monoclinic copper indium scandium oxide Cu2InScO4 (P2/m) by MACE-MPA-0 (machine-learned potential) (remark: without LO-TO splitting) => highest-frequency Γ mode without LO–TO splitting 620 cm^-1
cubic rhenium nickel silicide ReNi2Si (Fm-3m) by GGA-PBEsol (remark: without LO-TO splitting) => highest-frequency Γ mode without LO–TO splitting 244 cm^-1
trigonal tungsten molybdenum nitride WMoN2 (P-3m1) by GGA-PBEsol (remark: without LO-TO splitting) => highest-frequency Γ mode without LO–TO splitting 632 cm^-1
1T-RhTe2 by GGA-PBEsol (remark: without LO-TO splitting) => highest-frequency Γ mode without LO–TO splitting 197 cm^-1
NiAs-type NiBi, +1% uniaxial strain along [0001] by GGA-PBEsol (remark: without LO-TO splitting) => highest-frequency Γ mode without LO–TO splitting 214 cm^-1
orthorhombic titanium tungsten silicide Ti3WSi4 (Pmmm) by PET-OMAD-S (machine-learned potential) (remark: without LO-TO splitting) => highest-frequency Γ mode without LO–TO splitting 417 cm^-1
tetragonal titanium iridium silicide TiIrSi2 (P4/mmm) by MACE-MPA-0 (machine-learned potential) (remark: doubtful: it relaxed to a cell whose proportions differ from the given one's by over 8%; without LO-TO splitting) => highest-frequency Γ mode without LO–TO splitting 295 cm^-1
rhombohedral intermetallic FePtPdNi (R3m) by EAM (force field) (remark: without LO-TO splitting) => highest-frequency Γ mode without LO–TO splitting 270 cm^-1
SnGe (F-43m) by GGA-PBE (remark: without LO-TO splitting) => highest-frequency Γ mode without LO–TO splitting 217 cm^-1
rhombohedral Ge3Si3N8 (R-3m) by PET-OMat-S (machine-learned potential) (remark: without LO-TO splitting) => highest-frequency Γ mode without LO–TO splitting 854 cm^-1
HfSSe (C2/m), +1.5% shear strain between [010] and [001] by PBE+D3(BJ) (remark: without LO-TO splitting) => highest-frequency Γ mode without LO–TO splitting 309 cm^-1
gallium telluride GaTe, isolated sheet by GGA-PBE (remark: without LO-TO splitting) => highest-frequency Γ mode without LO–TO splitting 271 cm^-1
trigonal Cd2SeTe (P3m1), -1.5% biaxial strain in the (0001) plane by bond-order (force field) (remark: without LO-TO splitting) => highest-frequency Γ mode without LO–TO splitting 219 cm^-1
1T-PtS2 (P-3m1), -3.6% biaxial strain in the (0001) plane by GFN1-xTB (tight binding) (remark: without LO-TO splitting) => highest-frequency Γ mode without LO–TO splitting 273 cm^-1 [experiment: PtS2 (P-3m1): highest zone-centre phonon 343 cm⁻¹ (film, Raman)]
tetragonal GeBi2Te4 (I-4m2) by GGA-PBE (remark: without LO-TO splitting) => highest-frequency Γ mode without LO–TO splitting 98 cm^-1 [experiment: GeBi2Te4 (R-3m): highest zone-centre phonon 152 cm⁻¹ (single crystal, 300 K, Raman scattering)]
trigonal magnesium zinc selenide MgZnSe2 (P3m1) by SevenNet-l3i5 (machine-learned potential) (remark: without LO-TO splitting) => highest-frequency Γ mode without LO–TO splitting 300 cm^-1
cubic InAs (F-43m), -3% biaxial strain in the (001) plane by GFN1-xTB (tight binding) (remark: without LO-TO splitting) => highest-frequency Γ mode without LO–TO splitting 239 cm^-1 [experiment: unstrained InAs (zinc blende, F-43m): highest zone-centre phonon 218.7 cm⁻¹ (300 K, micro-Raman backscattering)]
orthorhombic GeTiO4 (Cmmm) by GGA-PBE (remark: without LO-TO splitting) => highest-frequency Γ mode without LO–TO splitting 772 cm^-1
tetragonal nickel oxide NiO (P4_2/mmc) by rigid-ion Morse (force field) (remark: without LO-TO splitting) => highest-frequency Γ mode without LO–TO splitting 782 cm^-1 [experiment: NiO (R-3m): highest zone-centre phonon 398.6 cm⁻¹ (295 K, infrared reflectivity)]
gamma-MoC (P-6m2) by PET-MAD-S 1.6 (machine-learned potential) (remark: without LO-TO splitting) => highest-frequency Γ mode without LO–TO splitting 538 cm^-1
trigonal InAlAsSb (P3m1) by GGA-PBEsol (remark: without LO-TO splitting) => highest-frequency Γ mode without LO–TO splitting 340 cm^-1
orthorhombic strontium copper oxide SrCu2O3 (Cmmm), at 3 GPa by r²SCAN (remark: without LO-TO splitting) => highest-frequency Γ mode without LO–TO splitting 611 cm^-1
orthorhombic GeSiO4 (Cmmm), +3% biaxial strain in the (001) plane by GGA-PBEsol (remark: without LO-TO splitting) => highest-frequency Γ mode without LO–TO splitting 819 cm^-1
In2PAs (P-4m2), at 4 GPa by GGA-PBEsol (remark: without LO-TO splitting) => highest-frequency Γ mode without LO–TO splitting 325 cm^-1